Calculated properties

- Ti5Ge3 [P63/mcm]: HSE06+D3 cell volume per atom 15.0 Å³ per atom; vs measured: volume = 16.06 Å³/atom (diffraction)